Simulation summary

PET-OMAD-S (machine-learned potential) predicts that W2PtSi3 [Cm] has a lowest zone-center optical phonon frequency (negative if imaginary) of 94.16 cm⁻¹.
DFT-PBE predicts that TiGe [P63/mmc] (on the lattice of SnGe) has a lowest zone-center optical phonon frequency (negative if imaginary) of 84.25 cm⁻¹.
DFT-PBEsol gives α-GeTe [R3m] (+0.8% biaxial strain in the (11-20) plane) a lowest zone-center optical phonon frequency (negative if imaginary) of 79.27 cm⁻¹.
DFT-PBEsol predicts that Li3VO4 [Pmn21] (+0.75% biaxial strain in the (001) plane) has a lowest zone-center optical phonon frequency (negative if imaginary) of 142.2 cm⁻¹, an average ε∞ of 3.241 and a n_avg (long-wavelength limit, mean over directions) of 1.800.
DFT-PBE predicts that D03 Mg3La has a lowest zone-center optical phonon frequency (negative if imaginary) of 161.0 cm⁻¹.
DFT (LDA) gives Zn3S2Te [I-4m2] (-4.5% biaxial strain in the (001) plane) a lowest zone-center optical phonon frequency (negative if imaginary) of 49.56 cm⁻¹.
DFT-PBEsol gives KNbH3 [Pm-3m] (-1% biaxial strain in the (111) plane) a lowest zone-center optical phonon frequency (negative if imaginary) of 179.5 cm⁻¹.
DFT-PBE predicts that CdZn3O4 [Amm2] has a lowest zone-center optical phonon frequency (negative if imaginary) of 59.67 cm⁻¹.
DFT-r2SCAN gives fluorite CdF2 (on the lattice of CaF2) a lowest zone-center optical phonon frequency (negative if imaginary) of 205.6 cm⁻¹, an average ε∞ of 2.646, a n_avg (long-wavelength limit, mean over directions) of 1.627 and a birefringence Δn (ne − no) of 0.000. In the lab, unstrained CdF2 (C1 (fluorite), Fm-3m) shows a refractive index of 1.56 (at 589 nm). In the lab, unstrained CdF2 (Fm-3m) shows an electronic permittivity of 2.4.
DFT-PBEsol predicts that Sc2YN3 [P-3m1] has a lowest zone-center optical phonon frequency (negative if imaginary) of 152.5 cm⁻¹.
PET-OMat-S (machine-learned potential) predicts that MgSn [R-3m] (remark: doubtful: it relaxed to a cell whose proportions differ from the given one's by over 8%) has a lowest zone-center optical phonon frequency (negative if imaginary) of 79.36 cm⁻¹.
DFT-PBEsol predicts that LuMg3 [Pm-3m] has a lowest zone-center optical phonon frequency (negative if imaginary) of 150.6 cm⁻¹.
AM05 predicts that BaAlSi [P-6m2] (-0.5% biaxial strain in the (0001) plane) has a lowest zone-center optical phonon frequency (negative if imaginary) of 110.3 cm⁻¹.
DFT-PBEsol gives MgInAlO4 [R3m] a lowest zone-center optical phonon frequency (negative if imaginary) of 117.6 cm⁻¹, an average ε∞ of 3.642, a n_avg (long-wavelength limit, mean over directions) of 1.908 and a birefringence Δn (ne − no) of -0.092.
MACE-MPA-0 (machine-learned potential) predicts that Fe3Co4Pd5 [Pmmm] has a lowest zone-center optical phonon frequency (negative if imaginary) of 83.35 cm⁻¹.
LAK gives hexagonal TaB2 a lowest zone-center optical phonon frequency (negative if imaginary) of 402.4 cm⁻¹.